First-principles data

Crystal; Symmetry; Case; measured; Functional; Remark; Result
BAl2N3; P3m1; at 9 GPa; -; PBEsol; -; computed VBM–CBM gap 2.95 eV
Ni4MgPb; P-6m2, #187; pressurized to 10 GPa; -; PBEsol; -; atomic volume 12.7 A^3/atom
L12 FePd3; Pm-3m, #221; -; ordered moment 2.73 μB (Cu3Au type, for Fe, 300 K, neutron diffraction and magnetization); r²SCAN; -; "electronic density of states at the Fermi level N(E_F) 0.487 states/eV per atom; mean Fermi speed 4.137 10⁵ m/s; spin polarization ratio near the Fermi energy -44.63 %; largest local magnetic moment (spin contribution) 3.568 μ_B"
TaC; F-43m; -; -; PBE; -; "electronic DOS in a window of about ±0.2 eV centered on the Fermi energy 0.352 states/eV per atom; mean Fermi speed 7.054 10⁵ m/s"
L11 PtCu; R-3m, #166; biaxial ε_∥ = +1%, (0001) plane; -; PBE; doubtful; elastic strain energy 3.152 meV/atom
CO2 (carbon dioxide); P6222, #180; -; CO2 (alpha-CO2 (cubic), Pa-3): highest zone-centre phonon 2344 cm⁻¹ (film, 65 K, infrared transmission spectroscopy); PBEsol; without LO-TO splitting; highest-frequency Γ mode without LO–TO splitting 1241 cm⁻¹
NbMo3S7Se; Pm, #6; biaxial ε_∥ = -1.5%, (001) plane; -; rev-vdW-DF2; -; "electronic DOS in a window of about ±0.4 eV centered on the Fermi energy 0.323 states/eV per atom; elastic strain energy 7.223 meV/atom; mean biaxial stress (tension positive) -3.958 GPa"
Pt2SiGe; Pmc21, #26; +1.5% strain along the [100] axis, no transverse cell relaxation; -; TPSS; -; electronic DOS in a window of about ±0.2 eV centered on the Fermi energy 0.247 states/eV per atom
SnSi3; P3m1, #156; -; -; LDA; -; atomic volume 23.0 A^3/atom
Ru4GeSi3; R3; +0.75% uniaxial strain along [0001]; -; r²SCAN; -; "elastic strain energy 0.769 meV/atom; uniaxial stress (tension positive) 2.499 GPa"
HfZr2N3; P-3m1, #164; +2.25% strain along the [0001] axis, no transverse cell relaxation; -; PBEsol; -; computed VBM–CBM gap 0.00 eV
Ti2MnOs; Fm-3m, #225; pressurized to 1.5 GPa; -; PBE; -; atomic volume 14.0 A^3/atom
GaAlPSb; Pmm2, #25; -; -; r²SCAN; -; atomic volume 24.5 A^3/atom
NbSn3Se8; Cmmm, #65; pressurized to 1 GPa; -; PBE; doubtful: the cells may differ in a second way, such as a distortion that only some of them made, so their differences needn't come from the stated change; atomic volume 26.5 A^3/atom
HfPtSi; F-43m, #216; -; -; r²SCAN; -; electron effective mass m* 1.11 mₑ
WVGe2; Pmm2, #25; -; -; PET-OMAD-S (machine-learned potential); -; K_0 182 GPa
Ta2O5 (tantalum pentoxide); I4/mmm, #139; -; Ta2O5 (phase not stated): density 8.2 g/cm³ (given as specific gravity); PBE; -; "mass density 5.443 g/cc; mean nearest-neighbour distance 1.922 angstrom; lattice parameter a 5.292 angstrom; unit cell dimension c 9.628 angstrom; minimum distance from Ta to any other atom 1.899 angstrom"
Fe2MnNiB4; Pm; -; -; LDA; -; total magnetic moment per atom 0.35 μ_B/atom
In4TeSe2S; Cm, #8; -; -; r²SCAN; -; atomic volume 29.1 A^3/atom
LiPt2CrO4; P4/nmm; -; -; PBE+U; -; "lattice parameter a 6.912 angstrom; unit cell dimension c 4.283 angstrom"
cubic perovskite sodium niobate; -; -; volume 12.24 Å³/atom (diffraction); PBEsol; -; atomic volume 12.2 A^3/atom
ZnSnO2; P4mm; -; -; vdW-DF-cx; -; electron effective mass m* 0.50 mₑ
Hg2Mg3S4Se; R3m; +2% biaxial strain in the (0001) plane; -; HSE06; -; computed VBM–CBM gap 1.13 eV
MoSeTe; P-3m1, #164; biaxial ε_∥ = -3.6%, (0001) plane; -; PET-OMAD-S+D3(BJ) (machine-learned potential); without LO-TO splitting; highest-frequency Γ mode without LO–TO splitting 337 cm⁻¹
1T-HfS2; P-3m1; +3.38% shear strain between [1-100] and [11-20]; unstrained HfS2 (1T, P-3m1): highest zone-centre phonon 340.2 cm⁻¹ (300 K, Raman scattering); PET-OMAD-S+D3(BJ) (machine-learned potential); without LO-TO splitting; highest-frequency Γ mode without LO–TO splitting 336 cm⁻¹
TiMoH; Amm2, #38; biaxial ε_∥ = -2.4%, (001) plane; -; r²SCAN; -; "electronic DOS in a window of about ±0.2 eV centered on the Fermi energy 0.621 states/eV per atom; mean Fermi speed 4.456 10⁵ m/s"
GaB2N3; Cmcm, #63; at the lattice parameters of AlB2N3; -; rev-vdW-DF2; -; computed VBM–CBM gap 2.50 eV
HfSnO4; P-4m2; -; -; PBEsol; -; electron effective mass m* 0.29 mₑ
NiInSn; Cm, #8; -; -; PBEsol; doubtful; electronic DOS in a window of about ±0.2 eV centered on the Fermi energy 0.420 states/eV per atom
2H-AlCuO2; P63/mmc; at 3 GPa; -; LAK; -; computed VBM–CBM gap 2.30 eV
BiVBr6; -; sheet, +2% uniaxial strain along a shortest lattice vector; -; WC; -; IP 5.81 eV
Ta5NbC3; Cm, #8; biaxial ε_∥ = -1%, (100) plane; -; r²SCAN; -; "maximum first-shell bond length around carbon 2.206 angstrom; strain perpendicular to the (100) plane 0.724 %"